{"compound": "Cd9Ni4Mg11", "space_group": "No. 65", "method": "r2SCAN meta-GGA", "formation enthalpy [eV per atom]": -0.10}
{"compound": "eta-carbide Ni6Mo6C", "method": "r2SCAN+DMFT at 600 K with a fixed double counting", "smaller of the magnetic-ion shares of the valence and conduction band edge states in DMFT, taken as 0 when no gap exists or a wide band sets it [%]": 0.00}
{"compound": "Ni3P", "space_group": "I-4", "measured": "volume = 10.98 Å³/atom (diffraction)", "method": "r2SCAN meta-GGA", "average volume per atom [Å³ per atom]": 10.6}
{"compound": "In2ZnY3(110) surface", "space_group": "No. 123", "method": "r2SCAN meta-GGA", "E_vac − E_F [eV]": 3.67}
{"compound": "SrCaLa3AlO8", "space_group": "Amm2", "method": "HSE06 hybrid DFT", "calculated direct gap E_g^dir [eV]": 4.36, "calculated band gap with SOC [eV]": 4.28, "crystallographic density D_x [g cm⁻³]": 5.84, "formation energy with respect to competing phases [meV atom⁻¹]": 126}
{"compound": "BeCdSn2P4", "space_group": "I-4", "method": "r2SCAN+rVV10", "formation enthalpy [eV per atom]": -0.21}
{"compound": "Nb5Te4(100) surface", "space_group": "No. 87", "method": "r2SCAN meta-GGA", "remark": "perhaps lowered by a distortion", "surface formation energy [J m⁻²]": 0.36}
{"compound": "Pd3Ca", "space_group": "No. 221", "method": "r2SCAN meta-GGA", "formation enthalpy [eV per atom]": -0.53}
{"compound": "chalcopyrite ZnSnAs2", "space_group": "I-42d", "system": "(101) surface", "method": "r2SCAN meta-GGA", "surface formation energy [J m⁻²]": 0.66}
{"compound": "Rh2Sc3Si3", "space_group": "No. 63", "method": "r2SCAN meta-GGA", "formation enthalpy [eV per atom]": -1.08}
{"compound": "α-AlLiH4", "space_group": "No. 14", "measured": "formation enthalpy = -116.3 kJ/mol (298.15 K)", "method": "r2SCAN meta-GGA", "formation enthalpy [eV per atom]": -0.20}
{"compound": "BaOHBr", "space_group": "No. 62", "method": "r2SCAN meta-GGA", "formation enthalpy [eV per atom]": -2.21}